Calculated properties

With GW (G₀W₀@PBE), we obtain for 1T-SnS2 a calculated bandgap of 1.97 eV. When SnS2 (P-3m1) is measured, the band gap is 2.1 eV (berndtite).

Calculations on cubic perovskite BaZrO3 with GLLB-SC yield a calculated bandgap of 6.22 eV. In experiments on it, the band gap is 5.3 eV (cubic perovskite).

Calculations on SnPbSTe (R3m) with rev-vdW-DF2 yield a calculated bandgap of 0.52 eV.

Calculations on GaN (P6_3/mmc) with GW (G₀W₀@LDA) yield a calculated bandgap of 2.20 eV. Measurements on GaN (phase not stated) find a band gap of 3.5 eV (300 K, direct, approximate).

Calculations on SeF4 (P2_12_12_1) with PBE+D3(BJ) yield a calculated bandgap of 4.07 eV.

With HSE03, we obtain for In5P2As3 (R3m) a calculated bandgap of 0.60 eV. Experiment gives In5P2As3 (alloy, F-43m) a band gap of 0.79 eV (film, 77 K, photoluminescence).

Calculations on MoWS3Se (P3m1) with PBE+D3(BJ) yield a calculated bandgap of 0.76 eV.

Calculations on InGaN2 (P3m1) (biaxially strained by +1.2% in the (0001) plane) with PBEsol yield a calculated bandgap of 0.22 eV. When In0.5Ga0.5N (alloy, wurtzite, P63mc) is measured, the band gap is 1.75 eV (film, 295 K, optical absorption).

With HSE06@PBE, we obtain for a sheet of HfSSe a calculated bandgap of 1.65 eV.

With WC, we obtain for HgZn3S4 (Pm) (under 4.5 GPa) a calculated bandgap of 1.23 eV.

Calculations on PbSiN2 (P3m1) (-1% biaxial strain in the (0001) plane) with HSE06@PBE yield a calculated bandgap of 1.33 eV.

Calculations on Li2TaNbO6 (R3) with LDA yield a calculated bandgap of 3.43 eV.

Calculations on BiP (R3m) with LDA (remark: doubtful: so small a gap may close between the k-points) yield a calculated bandgap of 0.02 eV.

Calculations on In7NP6 (Imm2) (sheared by +2.4% between the [010] and [001] axes) with PBEsol yield a calculated bandgap of 0.00 eV.

With PBEsol, we obtain for SrYIr4C4 (F222) a calculated bandgap of 0.00 eV.

With PBEsol, we obtain for tetragonal rutile SnO2 (remark: doubtful) a calculated bandgap of 0.88 eV. In experiments on it, the band gap is 3.5 eV (approximate).

With PBEsol, we obtain for Hg2Cd4Se5Te (P3m1) (same cell size and shape as Hg2Zn4Se5Te) a calculated bandgap of 0.00 eV.

With LDA, we obtain for GeBi3GaTe7 (P3m1) a calculated bandgap of 0.00 eV.

Calculations on W2SSe3 (P-3m1) with rev-vdW-DF2 yield a calculated bandgap of 0.62 eV.

With PBE0@PBE, we obtain for Cd3ZnSSe3 (Pm) (+2.4% equibiaxial strain in (001), other strain components zero) a calculated bandgap of 2.04 eV.

Calculations on Cd2SSe (P6_3mc) with LAK yield a calculated bandgap of 1.57 eV.

With HSE06@PBE, we obtain for GeSi2N4 (P2_1/m) (+1.6% strain applied along the [010] axis) a calculated bandgap of 5.03 eV.

With HSE06@PBE, we obtain for Na2MgZnAs2 (P-4m2) a calculated bandgap of 1.31 eV.

Calculations on defect chalcopyrite HgGa2S4 (+2% strain applied along the [001] axis) with GW (G₀W₀@PBE) yield a calculated bandgap of 2.68 eV. As measured, unstrained HgGa2S4 (defect chalcopyrite, I-4) has a band gap of 2.84 eV (298 K).

Calculations on Hf3ZrSe8 (Amm2) with HSE06@PBE yield a calculated bandgap of 0.93 eV.

Calculations on A-type Y2O3 (P-3m1) with HSE06@PBE yield a calculated bandgap of 5.96 eV. In the lab, Y2O3 (bixbyite, Ia-3) shows a band gap of 5.5 eV.

Calculations on GeSi3 (R3m) with HSE06@PBE yield a calculated bandgap of 1.10 eV.

Calculations on CaCuP (P6_3/mmc) (biaxially strained by -1.5% in the (0001) plane) with r2SCAN yield a calculated bandgap of 0.00 eV. In experiments on CaCuP (hexagonal, planar Cu-P sheets, P63/mmc), the optical gap is 2.5 eV (film, optical transmission and reflection).

With r2SCAN, we obtain for Ta3CN2 (C2/m) (-0.5% strain applied along the [100] axis) a calculated bandgap of 0.00 eV.

With revPBE+D3(BJ), we obtain for tetragonal LaC2 (I4/mmm) (under 6 GPa) a calculated bandgap of 0.00 eV. As measured, LaC2 (tI6 (CaC2 type), I4/mmm) at ambient pressure has a band gap of 0 eV (a metal, no gap).

With r²SCAN+D4, we obtain for NaInBr4 (P3m1) a calculated bandgap of 0.17 eV.

Calculations on GaAl2P3 (Imm2) with r2SCAN yield a calculated bandgap of 1.96 eV.